DFT results

Formula  Space group  System  Theory  Remark  Result  expt.
Ru3ReLu2  P6_3/mmc  -  DFT (r2SCAN)  -  average volume per atom 17.2 Å3/atom  -
CuSi2N3  Cmc2_1  -  a fit to the RPA's screening (on r2SCAN's bands)  -  inverse screening length μ 1.47 Å⁻¹  -
Pb3Ta2S4  P-3m1  -  vdW-DF3-opt2  -  magnetic moment per atom 0.00 Bohr magnetons per atom  -
Ni2Zr3Sc3  Pmc2_1  -  DFT (r2SCAN)  -  magnetic moment per atom 0.00 Bohr magnetons per atom  -
CaGeSi  R-3m  -  r2SCAN+rVV10  -  average volume per atom 22.5 Å3/atom  -
Li2TeO4  P4122  -  r2SCAN+rVV10  -  me* 0.64 m0  -
M-TaSmO4  -  -  G0W0 from r2SCAN, before the exciton  4f levels left out  calculated fundamental gap from G0W0 without electron–hole interaction 6.30 eV  -
Li2HgSn2F12  R-3  (0001) surface  r2SCAN+rVV10  -  E_surf 0.61 J m⁻²  -
FeSbO4  P2/c  -  r2SCANh  -  magnetic moment per atom 0.00 Bohr magnetons per atom  -
Sn4Ni2Co2VNb3  Cmm2  -  DFT (r2SCAN)  -  density 8.24 g/cm3; decomposition energy ΔEd (compound minus competing phases) 43 meV per atom; cohesive energy Ec 4.85 eV/atom; DOS at the Fermi level 0.33 per eV per atom  -
HfIn2Te4  P-3m1  -  QSGW  -  lowest direct quasiparticle bandgap at the QSGW level 1.44 eV  -
ScTaO4  Cmmm  -  DFT (r2SCAN)  -  magnetic moment per atom 0.00 Bohr magnetons per atom  -
CaPbN  P4/nmm  neutral N vacancy  r2SCAN+rVV10  -  change in net magnetic moment per vacancy 0.00 μ_B  -
(12-32) Pd3Cs6C4 surface  R-3  -  DFT (r2SCAN)  -  E_surf 0.31 J m⁻²  -
Zn3MgO4  R3m  -  hybrid DFT (HSE06)  -  calculated lowest direct bandgap 2.86 eV  Mg0.25Zn0.75O (alloy, wurtzite, P63mc): band gap 3.8 eV (film, 300 K, optical absorption)
Co27Mn26Hf  Pm-3m  -  DFT (r2SCAN)  -  magnetic moment per atom 1.97 Bohr magnetons per atom  -
HgAg2GeSe3S  Cm  -  a search for surface states (r2SCAN+rVV10)  a learned potential puts a cut that couldn't be used 0.07 J/m² lower; a narrow gap among heavy atoms, without spin-orbit coupling  calculated band gap narrowing due to unoccupied surface states 0.00 eV; calculated band gap narrowing due to occupied surface states 0.00 eV; calculated total in-gap energy width of surface states 0.00 eV  -
LaIrO3  Pnma  -  hybrid DFT (HSE06)  -  average volume per atom 12.6 Å3/atom  -
zinkosite (ZnSO4)  -  -  hybrid DFT (HSE06)  -  calculated VBM–CBM gap 6.17 eV  -
BiSc2SbO8  Imm2  -  r2SCAN with spin-orbit coupling  -  VBM spin splitting (r2SCAN) 0.000 meV; r²SCAN linear spin-splitting constant α_VBM 0.00 eV Å; Rashba character of the spin texture around the valence band maximum in r²SCAN 0.00 %; r2SCAN spin splitting at the conduction band minimum 4 meV; linear spin-splitting coefficient at the conduction band minimum (r2SCAN) 0.22 eV Å  -
KPb4(AsO4)3  P63  -  r2SCAN+rVV10  -  bulk modulus B0 47 GPa  -
P15S2  P1  -  r2SCAN+rVV10  -  bulk modulus B0 30 GPa  -
Ba2Sr2O7  P4/mmm  -  hybrid DFT (HSE06)  -  calculated lowest direct bandgap 3.42 eV  -
In4MnON4  Cmc2_1  -  r2SCAN+rVV10  -  formation energy -0.48 eV/atom  -
YAlF6  R-3  -  DFT (r2SCAN)  -  magnetic moment per atom 0.00 Bohr magnetons per atom  -
SrCoAl  P4/nmm  -  DFT (r2SCAN)  -  largest local moment 1.36 μ_B; saturation magnetisation μ_0M_s 0.00 T; absolute DOS spin polarization at EF 0.00 %; ferromagnetic stabilization energy relative to the lowest competing magnetic order -17 meV per magnetic atom  -
Zn4Ta2O9  P-3c1  (10-14) surface  DFT (r2SCAN)  -  E_surf 1.04 J m⁻²  -
Au3Mg4Na3Sb2O12  C2/m  -  DFT (r2SCAN)  -  magnetic moment per atom 0.00 Bohr magnetons per atom  -
W6Gd2Ba2Si6C3I  P4/mmm  -  DFT (r2SCAN)  -  density 8.69 g/cm3; decomposition energy ΔEd (compound minus competing phases) 74 meV per atom; cohesive energy Ec 6.06 eV/atom; DOS at the Fermi level 0.36 per eV per atom  -
Li9MoN5  I-4  -  DFT (r2SCAN)  -  average volume per atom 9.6 Å3/atom  -
Hf6BiCeSi8O32  I-42m  -  DFT (r2SCAN)  -  density 6.67 g/cm3; decomposition energy ΔEd (compound minus competing phases) 48 meV per atom; cohesive energy Ec 6.82 eV/atom  -
(112) OsRuP surface  Pnma  -  DFT (r2SCAN)  -  work function φ 4.78 eV  -